Computed values

HfZr5C6 (space group P6/mmm) by PBEsol => D(E) averaged from about 0.4 eV below to about 0.4 eV above E_F 0.428 states/eV per atom
CaNi2Ga (space group P63/mmc) by HSE06 => calculated E_g 0.00 eV
pyrochlore Ca2Ta2O7, +0.8% uniaxial deformation along [111] by PBEsol => volume per atom 12.9 Å³/atom; vs experiment: unstrained Ca2Ta2O7 (Fd-3m): volume 12.67 Å³/atom (diffraction)
Ag2AlGaO4 (space group C2/m) by MACE-MPA-0 (machine-learned potential) => elastic constant C44 29.23 GPa, highest Γ-point phonon frequency of the simulation cell 656.4 cm⁻¹, Voigt-Reuss-Hill Poisson ratio ν_VRH 0.317, longitudinal wave velocity of the polycrystalline aggregate 5.948 km s⁻¹, transverse sound velocity v_t of the polycrystalline aggregate 3.081 km s⁻¹, Θ_D (elastic) 448.3 K
TiSTe (space group P3m1), +1.2% biaxial strain in the (0001) plane by r2SCAN+D3(BJ) => (0001) out-of-plane strain -0.702 %
TlTe (space group I4/mcm), on the lattice of TlSe by r2SCAN (remark: without LO-TO splitting) => maximum zone-center phonon frequency (no LO-TO splitting) 164 cm⁻¹
WPt2S4Se2 (space group P3m1) by rev-vdW-DF2 => enthalpy of formation -0.41 eV per atom
Ni6ZnGe (space group P-6m2), on the lattice of Ni6ZnSn by r2SCAN => D(E) averaged from about 0.2 eV below to about 0.2 eV above E_F 0.923 states/eV per atom, spin polarization near the Fermi level -57.34 %, largest atomic spin magnetic moment 0.359 μB
Mg2In2S3Te2 (space group P-3m1) by HSE06+D3 => calculated E_g 2.01 eV
Pb3Sc4O9 (space group R3) by r2SCAN => directional harmonic mean hole mass ⟨1/m_h*⟩⁻¹ 1.315 m₀
SnSi5N8 (space group Pm) by GFN1-xTB (tight binding) => bulk modulus B_0 147 GPa
ZrSnPtSe6 (space group P3m1) by r2SCAN+D3(BJ) => calculated E_g 0.22 eV
PdCo3GeSi3 (space group R3) by PBEsol => D(E) averaged from about 0.2 eV below to about 0.2 eV above E_F 0.443 states/eV per atom
Si4CGe3 (space group P3m1) by MS1 => D(E) averaged from about 0.2 eV below to about 0.2 eV above E_F 0.077 states/eV per atom
Zr3Co3Zn2Hg (space group Amm2), biaxially strained by -4.5% in the (001) plane by r2SCAN (remark: doubtful) => energy relative to the unstrained structure 38.95 meV per atom, mean biaxial stress (tension positive) -8.372 GPa
In2Ga3As5 (space group Imm2), biaxially strained by +1% in the (001) plane by WC => volume per atom 25.6 Å³/atom